DFT results

Within DFT-PBEsol, SnHg4Se2Te3 in R3m is found to have a density of 9.357 g/cm³, a mean distance to the nearest neighbour of 2.917 Å, a lattice constant a of 4.184 Å, a lattice constant c of 51.33 Å and a mean distance from the Hg site to its 6 nearest neighbours of 2.946 Å. Within DFT-r2SCAN, cubic Lu₂Ge₂O₇ is found to have a density of 8.531 g/cm³, a mean distance to the nearest neighbour of 1.959 Å, a lattice constant a of 9.815 Å and a mean distance from the Ge site to its 6 nearest neighbours of 1.897 Å. Within DFT-r2SCAN, Sc₂TeSe in No. 160 is found to have a density of 5.428 g/cm³, a mean distance to the nearest neighbour of 2.761 Å, a lattice constant a of 3.899 Å, a lattice constant c of 20.67 Å and a shortest distance from Sc to another atom of 2.677 Å. Within DFT-r2SCAN, ZnPdSrBa in No. 160 is found to have a density of 4.615 g/cm³, a mean distance to the nearest neighbour of 2.958 Å, a lattice constant a of 4.495 Å, a lattice constant c of 24.47 Å and a mean distance from the Zn site to its 3 nearest neighbours of 2.595 Å. LuSbO4 in P2/c was studied in DFT-PBEsol, where its density equals 8.103 g/cm³, its mean distance to the nearest neighbour equals 2.006 Å, its lattice constant a equals 5.037 Å, its lattice constant b equals 5.590 Å, its lattice constant c equals 5.276 Å and its β of the conventional cell equals 95.56 °. Ti2Mn3Fe in R-3m was studied in DFT-PBEsol, where its density equals 7.176 g/cm³, its mean distance to the nearest neighbour equals 2.468 Å, its lattice constant a equals 4.648 Å, its lattice constant c equals 11.74 Å and its mean distance from the Ti site to its 16 nearest neighbours equals 2.784 Å. OsCs₂O₂Br₄ in No. 12 was studied in DFT-r2SCAN, where its density equals 4.505 g/cm³, its mean distance to the nearest neighbour equals 2.440 Å, its lattice constant a equals 12.71 Å, its lattice constant b equals 7.628 Å, its lattice constant c equals 7.624 Å and its β of the conventional cell equals 126.3 °. Ga₄TeSeS₂ in No. 160 was studied in r²SCAN+D3(BJ), where its density equals 4.667 g/cm³, its mean distance to the nearest neighbour equals 2.428 Å, its lattice constant a equals 3.756 Å, its lattice constant c equals 48.02 Å and its mean distance from the Ga site to its 4 nearest neighbours equals 2.444 Å. BiTi₄Hf₄AsSb₂ in No. 38 was studied in DFT-r2SCAN, where its density equals 10.05 g/cm³, its mean distance to the nearest neighbour equals 2.794 Å, its lattice constant a equals 5.576 Å, its lattice constant b equals 5.575 Å, its lattice constant c equals 15.24 Å and its mean distance from Bi to its 9 nearest neighbours equals 2.864 Å. Bi₂CdMgK₂ in No. 115 was studied in DFT-r2SCAN, where its density equals 5.204 g/cm³, its mean distance to the nearest neighbour equals 3.228 Å, its lattice constant a equals 4.895 Å, its lattice constant c equals 8.430 Å and its mean distance from the Bi site to its 4 nearest neighbours equals 3.022 Å. AlHgRbF₆ in No. 149 was studied in DFT-HSE06, where its density equals 4.399 g/cm³, its mean distance to the nearest neighbour equals 1.989 Å, its lattice constant a equals 5.652 Å, its lattice constant c equals 5.826 Å and its mean distance from the Al site to its 6 nearest neighbours equals 1.819 Å. Cd₆S₄TeSe in No. 8 was studied in DFT-r2SCAN, where its density equals 5.096 g/cm³, its mean distance to the nearest neighbour equals 2.579 Å, its lattice constant a equals 7.386 Å, its lattice constant b equals 12.81 Å, its lattice constant c equals 6.951 Å and its β of the conventional cell equals 90.00 °. Within DFT-r2SCAN, AlRhZrSr in No. 216 is found to have a density of 6.497 g/cm³, a mean distance to the nearest neighbour of 2.948 Å, a lattice constant a of 6.809 Å and a mean distance from the Sr site to its 8 nearest neighbours of 2.948 Å. Cu3Ni4Ge2 in P-3m1 was studied in DFT-r2SCAN, where its density equals 9.222 g/cm³, its mean distance to the nearest neighbour equals 2.420 Å, its lattice constant a equals 3.983 Å, its lattice constant c equals 7.479 Å and its mean distance from the Ni site to its 14 nearest neighbours equals 2.618 Å. Within DFT-r2SCAN, Zn₅MgSe₆ in No. 156 is found to have a density of 4.895 g/cm³, a mean distance to the nearest neighbour of 2.463 Å, a lattice constant a of 4.030 Å, a lattice constant c of 19.89 Å and a mean distance from the Se site to its 4 nearest neighbours of 2.475 Å. Within DFT-PBEsol, RuSrBa₂Se₆ in No. 148 is found to have a density of 5.598 g/cm³, a mean distance to the nearest neighbour of 2.677 Å, a lattice constant a of 7.825 Å, a lattice constant c of 15.73 Å and a mean distance from the Se site to its first shell of neighbours of 2.480 Å. ZnCd₂MgSe₄ in No. 38 was studied in DFT-r2SCAN, where its density equals 4.924 g/cm³, its mean distance to the nearest neighbour equals 2.535 Å, its lattice constant a equals 4.214 Å, its lattice constant b equals 8.441 Å, its lattice constant c equals 11.95 Å and its mean distance from the Se site to its 4 nearest neighbours equals 2.586 Å. Within DFT-r2SCAN, TiHfSe₄ in No. 31 is found to have a density of 5.928 g/cm³, a mean distance to the nearest neighbour of 2.483 Å, a lattice constant a of 5.185 Å, a lattice constant b of 5.276 Å and a lattice constant c of 11.11 Å. Within DFT-PBEsol, Sn₂Cu₂Eu in No. 12 is found to have a density of 8.242 g/cm³, a mean distance to the nearest neighbour of 2.674 Å, a lattice constant a of 11.01 Å, a lattice constant b of 4.241 Å, a lattice constant c of 4.722 Å and a β of the conventional cell of 109.3 °. In experiments on it, a = 11.1, b = 4.307, c = 4.824 Å (powder diffraction, on the paper's own axes). Within rVV10, ZnMgI₃Br in No. 1 is found to have a density of 4.076 g/cm³, a mean distance to the nearest neighbour of 2.589 Å, a lattice constant a of 5.768 Å, a lattice constant b of 6.673 Å, a lattice constant c of 7.269 Å and a mean distance from the Mg site to its 4 nearest neighbours of 2.710 Å. Within DFT-r2SCAN, KRbCs₂Cl₄ in No. 10 is found to have a density of 2.899 g/cm³, a mean distance to the nearest neighbour of 3.301 Å, a lattice constant a of 8.207 Å, a lattice constant b of 4.737 Å, a lattice constant c of 8.302 Å and a β of the conventional cell of 109.2 °. Within DFT-r2SCAN, NaRb₄H₅ in No. 166 is found to have a density of 2.542 g/cm³, a mean distance to the nearest neighbour of 2.867 Å, a lattice constant a of 4.064 Å, a lattice constant c of 50.68 Å and a mean distance from the Na site to its 6 nearest neighbours of 2.685 Å. NiGe in P63/mmc was studied in DFT-r2SCAN, where its density equals 7.929 g/cm³, its mean distance to the nearest neighbour equals 2.413 Å, its lattice constant a equals 3.605 Å, its lattice constant c equals 4.889 Å and its mean distance from the Ge site to its 6 nearest neighbours equals 2.413 Å. AgPSnS₄ in No. 74 was studied in DFT-r2SCAN, where its density equals 4.312 g/cm³, its mean distance to the nearest neighbour equals 2.493 Å, its lattice constant a equals 7.421 Å, its lattice constant b equals 7.637 Å, its lattice constant c equals 10.48 Å and its mean distance from the P site to its 6 nearest neighbours equals 2.520 Å.